Simulation summary

With DFT (PBEsol), we obtain for the (110) surface of MgZrRhZn (F-43m) (6.8 Å film) a vacuum work function of 4.0 eV.
With DFT-LDA, we obtain for the (100) surface of TaNb2Mo5 (I4/mmm) (11.2 Å film) (remark: doubtful: it includes the strain energy of another functional's geometry) a surface formation energy of 3.2 J/m².
Calculations on a Se-on-N substitution (Se_N) in CaCo2B2N (I4/mmm) (on 1 of 5 sublattice sites) with DFT (PBEsol) yield a DOS within ~0.4 eV of E_F of 0.697 states/eV per atom, a spin polarisation of the electronic states near the Fermi level of -5.25 %, a net magnetic moment of the simulation cell (spin only) of 0.414 μB and a largest atomic spin magnetic moment of 0.100 μB.
Calculations on neutral interstitial Cr (Cr_i) in FrCrN2 (Fd-3m) (supercell of 32 atoms) with DFT (r2SCAN) yield a DOS within ~0.4 eV of E_F of 0.282 states/eV per atom, a spin polarisation of the electronic states near the Fermi level of 38.06 % and a net magnetic moment of the simulation cell (spin only) of 11.94 μB.
Calculations on a Ge-on-Al substitution (Ge_Al) in AgAlSSe (I212121) (on 1 of 8 sublattice sites) with DFT (PBEsol) yield a substitutional energy of 2.5 eV.
With r2SCAN+rVV10, we obtain for a Co-on-Mn substitution (Co_Mn) in phi-Mn3Al10 (on 1 of 6 sublattice sites) a substitutional energy of -0.3 eV.
Calculations on the (100) surface of SrAg2GaGe (I4mm) (9.0 Å film) with OFR2 yield a calculated electronic band gap of 0.0 eV.
Calculations on YAgS2 (C2/m) with hybrid DFT (HSE06) yield an atomic volume of 24 Å³ per atom.
In the lab, CuS2C2O6F6 (P-1) shows a = 4.99 Å (synchrotron X-ray powder diffraction, on the paper's own axes). With r2SCAN+D3(BJ), we obtain for CuS2C2O6F6 (P-1) a cell parameter a of 4.748 Å, a lattice parameter b of 4.911 Å, a lattice parameter c of 10.59 Å, a density ρ of 2.826 g/cm3, an average nearest-neighbor distance of 1.424 Å and an average spacing between neighboring layers of 10.31 Å.
With DFT (r2SCAN), we obtain for a neutral Ge vacancy in SnGe2SiO8 (Cmmm) (24-atom cell) a net magnetic moment of the simulation cell (spin only) of 4 μB and a largest atomic spin magnetic moment of 0.522 μB.
With DFT (PBEsol), we obtain for a Cl-on-O substitution (Cl_O) (site 3 of 3) in NaFeSe2O8 (C2/m) (on 1 of 24 sublattice sites) a calculated width of the largest electronic gap close to E_F of 0.514 eV and a calculated energy gap between occupied and unoccupied states of 0.000 eV.
Calculations on neutral interstitial Sn (Sn_i) in NbSnPt2S8 (C2/m) (supercell of 24 atoms) with hybrid DFT (HSE06) (remark: doubtful: the average over energy may be far from the value at the Fermi level itself, and can even change the other way) yield a DOS within ~0.4 eV of E_F of 0.234 states/eV per atom.
With hybrid DFT (HSE06), we obtain for a Bi-on-Se substitution (Bi_Se) (site 2 of 2) in Cd5Zn5S8Se2 (Cm) (on 1 of 4 sublattice sites) (remark: doubtful) a net magnetic moment of the simulation cell (spin only) of 0.000 μB and a largest atomic spin magnetic moment of 0.000 μB.
With DFT (PBEsol), we obtain for a Cr-on-In substitution (Cr_In) in zinc-blende indium nitride (on 1 of 16 sublattice sites) (remark: doubtful: the moment doesn't fit the electron count, so bands are partly filled on this k-mesh) a net magnetic moment of the simulation cell (spin only) of 2.037 μB and a largest atomic spin magnetic moment of 1.592 μB.
With DFT (r2SCAN), we obtain for Sc3Hf9Al22Ga2 (P1) (two widely spaced dopants) a shortest Ga···Ga pair distance d_min of 5.260 Å.
Experimentally, MoGe2 (Pnma) has a volume of 15.65 Å³/atom (diffraction). Calculations on MoGe2 (P6222) with vdW-DF3-opt1 yield an atomic volume of 15 Å³ per atom.